NaAlBr4 [I-42m] | r2SCAN+rVV10 (remark: without LO-TO splitting) | highest phonon wavenumber at q = 0 (without LO–TO splitting) 399 cm-1
delafossite LaCuO$_{2}$ [R-3m] | r2SCAN meta-GGA (remark: without LO-TO splitting) | highest phonon wavenumber at q = 0 (without LO–TO splitting) 651 cm-1; vs experimental value: highest zone-centre phonon 652 cm⁻¹ (3-layer polytype, powder, Raman)
cubic TlBaInF$_{6}$ [F-43m] | HSE06 hybrid DFT (remark: without LO-TO splitting) | highest phonon wavenumber at q = 0 (without LO–TO splitting) 512 cm-1
monoclinic SbS$_{2}$ [C2/m] | r2SCAN+rVV10 (remark: without LO-TO splitting) | highest phonon wavenumber at q = 0 (without LO–TO splitting) 475 cm-1
orthorhombic Ra$_{2}$SrF$_{6}$ [Immm] | HSE06 hybrid DFT (remark: without LO-TO splitting) | highest phonon wavenumber at q = 0 (without LO–TO splitting) 305 cm-1
tetragonal ZrTi$_{2}$O$_{6}$ [I-42d] | r2SCAN meta-GGA (remark: without LO-TO splitting) | highest phonon wavenumber at q = 0 (without LO–TO splitting) 807 cm-1
tetragonal SrCuSeF [P4/nmm] | r2SCAN meta-GGA (remark: without LO-TO splitting) | highest phonon wavenumber at q = 0 (without LO–TO splitting) 305 cm-1
monoclinic NaCuO$_{2}$ [C2/m] | r2SCAN meta-GGA (remark: without LO-TO splitting) | highest phonon wavenumber at q = 0 (without LO–TO splitting) 663 cm-1